Simulation summary

InGa4Sb5 (#82), (100) surface, 14.7 Å film by HSE06 → VBM depth below vacuum 4.97 eV
Cd2HgTe3 (#44), (010) surface, 6.9 Å film by MS-PBEl → VBM depth below vacuum 4.97 eV
Pb2CdTe3 (#71), (001) surface, 6.6 Å film by HSE06 → VBM depth below vacuum 4.39 eV
Sr4Ag (#87), (001) surface, 4.0 Å film by HSE06 → VBM depth below vacuum 2.87 eV
nickel(II) tungstate (NiWO4) (#14), (010) surface, 9.3 Å film by r²SCAN → VBM depth below vacuum 7.50 eV
tin monoselenide (SnSe) (#11), nanosheet, 4 layers by EV93 (remark: doubtful: the cells may differ in a second way, such as a distortion that only some of them made, so their differences needn't come from the stated change) → VBM depth below vacuum 3.75 eV [expt.: SnSe (orthorhombic (GeS-type, Pnma)): ionisation energy = 4.92 eV ((100) face, XPS secondary cut-off)]
PbGe2Br6 (#12), nanosheet, 1 layer by r2SCAN+rVV10 → VBM depth below vacuum 6.81 eV
titania (TiO2) (#62), (001) surface, 4.5 Å film by r²SCAN → VBM depth below vacuum 6.66 eV [expt.: TiO2 (P42/mnm): ionisation energy = 7.36 eV (single crystal, (001) face, photoelectron spectroscopy)]
TiSi2C3 (#44), (100) surface, 9.4 Å film by optB86b-vdW → VBM depth below vacuum 4.86 eV
Ti3Pt2NiGe3 (#156), (11-20) surface, 8.2 Å film by r2SCAN+rVV10 → VBM depth below vacuum 4.36 eV
TiGeO4 (#119), (100) surface, 7.4 Å film by r2SCAN+SOC → VBM depth below vacuum 7.61 eV
RbNaS (#129), (100) surface, 9.3 Å film by TASK → VBM depth below vacuum 3.32 eV
BaCdOS (#186), (11-20) surface, 4.2 Å film by PBEsol → VBM depth below vacuum 4.59 eV
BeGeN2 (#33), (100) surface, 5.1 Å film by PBEsol → VBM depth below vacuum 5.64 eV
AlB3N4 (#160), (11-20) surface, 5.4 Å film by WC → VBM depth below vacuum 5.58 eV
Ga5PAs3Sb (#44), (010) surface, 4.0 Å film by PBEsol → VBM depth below vacuum 4.80 eV
K2Sn3Te5 (#12), (100) surface, 20.4 Å film by BEEF-vdW → VBM depth below vacuum 4.15 eV
barium monoxide (BaO) (#194), (10-10) surface, 15.6 Å film by r2SCAN+D3(BJ)-ATM → VBM depth below vacuum 2.89 eV [expt.: BaO (Fm-3m): ionisation energy = 5 eV (photoemission threshold)]
In2Ga3P5 (#119), (100) surface, 4.0 Å film by HSE06 → VBM depth below vacuum 5.75 eV
InGa2AlP4 (#156), (11-20) surface, 3.9 Å film by HSE06 → VBM depth below vacuum 6.26 eV
LaCoC2 (#38), (110) surface, 11.8 Å film by r²SCAN → VBM depth below vacuum 2.98 eV
titanium(IV) sulfide (TiS2) (#186), nanosheet, 5 layers by optPBE-vdW → VBM depth below vacuum 6.02 eV
CdHg3Se2Te2 (R3m), (11-20) surface, 4.5 Å film by LDA → VBM depth below vacuum 5.43 eV
GaAlAsSb (#26), (010) surface, 14.4 Å film by WC → VBM depth below vacuum 4.52 eV
YHOSe (#11), (010) surface, 9.9 Å film by HISS → VBM depth below vacuum 5.67 eV
indium(III) sulfide (In2S3) (#8), nanosheet, 2 layers by r2SCAN+D3(BJ) (remark: doubtful) → VBM depth below vacuum 6.97 eV
NaMoF6 (#225), (001) surface, 4.2 Å film by HSE03 (remark: doubtful: this k-mesh is coarse for a metal) → VBM depth below vacuum 7.07 eV
ZrS2Br2, Sb substituting for S (site 1 of 2) in a sheet, 25% Sb by LDA (remark: doubtful) → VBM depth below vacuum 5.52 eV
RbBeCl3 (#36), (010) surface, 13.7 Å film by HSE12s → VBM depth below vacuum 7.84 eV
Sn3O4 (Pbam), (100) surface, 14.6 Å film by HSE06 → VBM depth below vacuum 5.62 eV
HgZn3S3Te (#156), (11-20) surface, 4.0 Å film by HSE06 → VBM depth below vacuum 6.54 eV
Bi2S3 (R-3c), (0001) surface, 6.2 Å film by HSE06 → VBM depth below vacuum 5.36 eV